Computed values

formula  space group  system  observed  method  remark  computed band gap [eV]
Hf2ZrS5Se  -  sheet  -  HSE06 hybrid DFT  -  1.79
Sn2Ge3SiN8  Cm  +1.5% biaxial strain in the (001) plane, other dimensions held  -  HSE06@PBE  -  2.06
TaWN2  P3m1  +2% uniaxial strain along [0001]  -  DFT (PBE)  -  0.00
In2Si2O7  C2/m  -  -  MS2  -  3.28
CSiO4  C2221  -  -  HSE06@PBE  -  8.58
monoclinic Pb5CdS4Se2  C2/m  -  -  rSCAN  -  1.10
cubic ordered PbHf0.5Ti0.5O3  Fm-3m  under biaxial strain of +1.5% in the (001) plane  -  DFT (PBE)  -  2.32
cubic perovskite cesium lead bromide  -  -  -  PBE0@PBE  -  3.02
GaSe (gallium selenide)  -  2D sheet, constrained to the GaTe lattice  -  DFT (PBE)  -  0.92
WSbBr  P-6m2  on the lattice of WAsBr  -  DFT-LDA  -  0.00
orthorhombic YNbO4 (yttrium niobate)  Cmmm  external pressure of 1.5 GPa  YNbO4 (C2/c) at ambient pressure: band gap 4.1 eV  DFT (PBEsol)  -  2.31
tetragonal NaLiAsPN4  I-4  under uniaxial strain of -0.75% in the [001] direction  -  DFT (PBEsol)  -  3.91
cubic CaTi2SnO6  Fm-3m  -  -  DFT (PBE)  -  1.45
Li2TaNbO6  R3  +2% uniaxial strain along [0001], other dimensions held  -  HSE06@PBE  -  5.41
PbGeSSe  Pmn21  -  -  HSE06@PBE  -  0.85
rhombohedral FeCu  R-3m  -  -  WC  -  0.00
hexagonal ordered YIn0.5Ga0.5O3  P-6m2  under biaxial strain of +2% in the (0001) plane  -  HSE06@PBE  -  3.86
trigonal TaZrCN  P3m1  -  -  LDA+SOC  -  0.00
InGa5Se4S2  Cm  +3.6% biaxial strain in the (100) plane  -  HSE06@PBE  -  1.31
tetragonal Cd3SeTe2  I-4m2  -  -  HSE06 hybrid DFT  -  1.45
hexagonal YInH6O6  P-6  -  -  DFT (PBEsol)  -  2.95
rocksalt hafnium nitride  -  under biaxial strain of +1% in the (001) plane  unstrained HfN (Fm-3m): band gap 0 eV (a metal, no gap)  DFT (PBEsol)  -  0.00
beta-magnesium chloride  P-3m1  under biaxial strain of +1.5% in the (0001) plane  unstrained MgCl2 (R-3m): band gap 9.2 eV  rVV10  -  4.89
tetragonal ordered Ga0.75Al0.25P  P-4m2  -  -  GW (G0W0@PBEsol)  -  2.10
trigonal Cs5RbI6  P-3m1  -  -  r2SCAN meta-GGA  -  4.53
InGaPAs  R3m  -1% biaxial strain in the (0001) plane  -  DFT (PBE)  -  0.19
ordered MoTe1.5S0.5  -  2D sheet, in-plane εxx = εyy = +4.8%  -  HSE06@PBE  -  0.83
hexagonal GaY5N6  P-6m2  -  -  MS2  -  1.19
In3Ga3As5Sb  Pm  -  -  r2SCAN meta-GGA  -  0.00
ε-iron monosilicide  -  under uniaxial strain of -3% in the [001] direction  unstrained FeSi (cubic, P213): band gap 0.06 eV (single crystal, electrical resistivity)  HSEsol  doubtful: the step to a band edge, which was taken from another method's bands, may not hold here  1.27
LaYO3  P3m1  -  -  WC  -  4.00
hexagonal ordered W0.5Mo0.5N  P6_3/mmc  -  -  revTPSS  -  0.00